tetragonal PTeO4F (No. 85) was studied in DD-r2SCANH with spin-orbit coupling, where its theoretical E_gap equals 7.56 eV.
Within r²SCAN, hexagonal W3Mn3Be2B (No. 189) is found to have a net spin moment of 0.00 μB/atom.
trigonal Li3NiCu5Ge3 (No. 156) was studied in the RPA on formation and cohesion (on PBEsol's orbitals), where its energy of formation from the elements within the RPA equals -0.21 eV per atom.
Within GGA-PBE, hexagonal Ta5Al3B (No. 193) is found to have a formation energy per atom of -0.39 eV per atom.
tetragonal VMnRhGa (No. 119) was studied in r²SCAN, where its G equals 62 GPa and its tensile modulus equals 164 GPa.
NaMgBO3 (C2/c) was studied in GGA-PBE, where its ρ_calc equals 2.84 g/cc, its E_hull (compound itself excluded from the hull) equals 7 meV atom⁻¹ and its crystal binding energy relative to isolated atoms equals 5.43 eV per atom.
Within r2SCAN+U, monoclinic NiMnO(AsO4) (No. 15) is found to have a formation energy per atom of -1.59 eV per atom.
Within r2SCAN+rVV10, Sc7NI12 (R-3) is found to have a ρ_calc of 5.00 g/cc, an E_hull (compound itself excluded from the hull) of 23 meV atom⁻¹, a crystal binding energy relative to isolated atoms of 3.97 eV per atom and a D(EF) of 0.30 per eV per atom.
tetragonal Cs2HgO2 (No. 139) was studied in HSE, where its cell volume per atom equals 29.0 A^3/atom. In the lab, it shows a volume of 27.46 Å³/atom (diffraction).
monoclinic RhZn13 (No. 12) was studied in r²SCAN, where its ρ_calc equals 7.93 g/cc, its E_hull (compound itself excluded from the hull) equals -16 meV atom⁻¹, its crystal binding energy relative to isolated atoms equals 1.90 eV per atom and its D(EF) equals 0.20 per eV per atom.
Within r2SCANh, cubic SnWO4 is found to have a formation energy per atom of -1.96 eV per atom. In the lab, SnWO4 (phase not stated) shows a formation enthalpy of -1163 kJ/mol (298 K).
Within r2SCAN+rVV10, hexagonal Rh2GeTe2 (No. 194) is found to have a cell volume per atom of 20.6 A^3/atom.